Calculated properties

Within HSE06, NaYS2 in R-3m, #166 is found to have a calculated Eg of 3.3 eV. As measured, NaYS2 (R-3m) has an optical gap of 4.01 eV (at room temperature, from photoluminescence excitation spectra, on an Eu-doped single crystal).
Within HSE06, K3NdV2O8 in P21/m, #11 (remark: 4f levels left out) is found to have a calculated Eg of 5.2 eV.
Within HSE06, Cs2Zn3SiAs4 in C222, #21 is found to have a calculated Eg of 0.8 eV.
YZrSb2 in R-3m, #166 was studied in r2SCAN+rVV10, where its calculated Eg equals 0.0 eV.